Computed values

According to vdW-DF2, a neutral Rh vacancy defect (Vac_Rh) (site 3 of 3) in Ni1 Rh5 Ta2 (Pbam, no. 55) (32-atom simulation cell) has a DOS near EF (about ±0.4 eV) of 0.674 states/eV per atom.
At the PBEsol level, a neutral Au vacancy defect (Vac_Au) in Al6 Au2 Pd1 (C2/m, no. 12) (45-atom simulation cell) shows a DOS near EF (about ±0.4 eV) of 0.333 states/eV per atom.
According to MS-B86bl, a neutral Pd antisite on the Mg site (Pd_Mg) in In3 Mg1 Pd4 (I4/mmm, no. 139) (32-atom simulation cell) has a DOS near EF (about ±0.4 eV) of 0.364 states/eV per atom.
According to r2SCAN+SOC, Ag1 Ca1 La1 Mg1 (P4mm, no. 99) has a DOS near EF (about ±0.4 eV) of 0.815 states/eV per atom.
According to r2SCAN, As3 Cu1 Ge2 (Cm, no. 8) has a DOS near EF (about ±0.4 eV) of 0.106 states/eV per atom.
According to PBEsol, MgTiAuAg (F-43m) has a DOS near EF (about ±0.4 eV) of 0.611 states/eV per atom.
According to r2SCAN+SOC, As at the P position (As_P) in Ba5 P2 Sb1 (Fmmm, no. 69) (1/8 substitution) has a DOS near EF (about ±0.4 eV) of 0.519 states/eV per atom.
At the r2SCAN level, Cu1 Sb1 U1 (P6_3/mmc, no. 194) shows a DOS near EF (about ±0.4 eV) of 0.863 states/eV per atom, a spin polarization ratio near the Fermi energy of 41.55 % and a max. atomic spin moment ms of 2.561 μ_B.
At the r2SCAN level, Cu2 Ge1 Pd1 Se4 (I-42m, no. 121) shows a DOS near EF (about ±0.4 eV) of 0.557 states/eV per atom.
At the r2SCAN level, a neutral Mn vacancy in Ca2MnRh3 (R-3m) (36-atom cell) shows a DOS near EF (about ±0.4 eV) of 0.657 states/eV per atom, a spin polarization ratio near the Fermi energy of 7.43 %, a net μ_spin per cell of 3.149 μ_B and a max. atomic spin moment ms of 3.643 μ_B.
According to AM05, Si at the Al position (Si_Al) in Al1 Pt1 Zn2 (P6_3/mmc, no. 194) (1/8 substitution) has a DOS near EF (about ±0.4 eV) of 0.202 states/eV per atom.
At the PBEsol level, a neutral Cu vacancy defect (Vac_Cu) in Ag2 Al1 Cu1 (P2/m, no. 10) (32-atom simulation cell) shows a DOS near EF (about ±0.4 eV) of 0.289 states/eV per atom.
According to HSE06, Ba3 Cu6 Ge1 Si2 (C2/m, no. 12) has a DOS near EF (about ±0.4 eV) of 0.306 states/eV per atom and a mixing enthalpy with respect to R-3m BaCu2Si and R-3m BaCu2Ge of 0.772 meV atom⁻¹.
At the HSE06 level, Mo at the Ge position (Mo_Ge) in Ge1 Ni2 (P6_3/mmc, no. 194) (25% Mo doping) shows a DOS near EF (about ±0.4 eV) of 0.442 states/eV per atom.
According to optB88-vdW, a neutral Y vacancy in Y2IrNi (Fm-3m) (32-atom cell) has a DOS near EF (about ±0.4 eV) of 0.518 states/eV per atom.
At the HISS level, Sc1 Te1 (P6_3/mmc, no. 194) shows a DOS near EF (about ±0.4 eV) of 0.459 states/eV per atom.
According to LDA, Nb8As3P5 (Pmm2) has a DOS near EF (about ±0.4 eV) of 0.302 states/eV per atom.
According to PBEsol, Cd at the Mg position (Cd_Mg) in Ga1 In9 Mg2 (P4/mmm, no. 123) (1/4 substitution) has a DOS near EF (about ±0.4 eV) of 0.420 states/eV per atom.
According to r2SCAN, a neutral Hf vacancy defect (Vac_Hf) in As2 Hf1 Ni2 (P-3m1, no. 164) (30-atom simulation cell) has a DOS near EF (about ±0.4 eV) of 0.589 states/eV per atom.
According to r2SCAN, Ni1 Pd1 Tl12 (I4/mmm, no. 139) has a DOS near EF (about ±0.4 eV) of 0.490 states/eV per atom.
According to PBEsol, Co3 Fe2 (P3m1, no. 156) (remark: doubtful) has a DOS near EF (about ±0.4 eV) of 1.403 states/eV per atom, a spin polarization ratio near the Fermi energy of -5.03 % and a max. atomic spin moment ms of 2.071 μ_B.
At the HSE06 level, Bi substituting for Mn in MnAl (P4/mmm) (25% Bi) shows a DOS near EF (about ±0.4 eV) of 0.395 states/eV per atom, a spin polarization ratio near the Fermi energy of -20.18 %, a net μ_spin per cell of 12.52 μ_B and a max. atomic spin moment ms of 4.395 μ_B.
At the GAM level, F at the O position (F_O) in Nb1 O1 Zr3 (R-3m, no. 166) (1/7 substitution) shows a DOS near EF (about ±0.4 eV) of 0.845 states/eV per atom.
At the HSE06 level, Sb at the Cu position (Sb_Cu) in Al1 Cu1 Pt2 (P4/mmm, no. 123) (1/8 substitution) shows a DOS near EF (about ±0.4 eV) of 0.207 states/eV per atom.
According to r2SCAN, a neutral Y vacancy defect (Vac_Y) (5-fold site) in Ge1 S3 Se3 Y8 (R-3m, no. 166) (30-atom simulation cell) has a DOS near EF (about ±0.4 eV) of 0.393 states/eV per atom.
According to vdW-DF3-opt1, Si at the Ga position (Si_Ga) in Ga1 Sc3 (Pm-3m, no. 221) (25% Si doping) has a DOS near EF (about ±0.4 eV) of 1.337 states/eV per atom.
At the PBEsol level, Ca1 Nb2 O8 Ta1 (Cm, no. 8) shows a DOS near EF (about ±0.4 eV) of 0.277 states/eV per atom and a mixing enthalpy with respect to Cm CaNb3O8 and Cm CaTa3O8 of -1.339 meV atom⁻¹.
At the HSE03 level, Au at the Co position (Au_Co) in Co3 Mo2 Rh3 (P-6m2, no. 187) (1/9 substitution) shows a DOS near EF (about ±0.4 eV) of 0.505 states/eV per atom, a spin polarization ratio near the Fermi energy of 1.35 %, a net μ_spin per cell of 14.69 μ_B and a max. atomic spin moment ms of 2.149 μ_B.
According to LDA, rocksalt CrN (remark: not the ground state) has a DOS near EF (about ±0.4 eV) of 1.127 states/eV per atom, a spin polarization ratio near the Fermi energy of 31.88 % and a max. atomic spin moment ms of 1.334 μ_B. In the lab, it shows an ordered moment of 2.4 μB (for Cr, in the orthorhombic phase below the Néel point, by neutron diffraction).
According to HSE06, Br at the B position (Br_B) in α-MoB2 (P6/mmm, no. 191) (1/16 substitution) has a DOS near EF (about ±0.4 eV) of 0.303 states/eV per atom.
At the rev-vdW-DF2 level, a neutral Ti antisite on the Nb site (Ti_Nb) in K3 Nb2 O9 Ti1 (P-3m1, no. 164) (30-atom simulation cell) shows a DOS near EF (about ±0.4 eV) of 0.464 states/eV per atom.
According to WC, Au substituting for Ru (14-fold site) in CaNb2Ru3 (P4/mmm) (1 in 12) has a DOS near EF (about ±0.4 eV) of 0.697 states/eV per atom.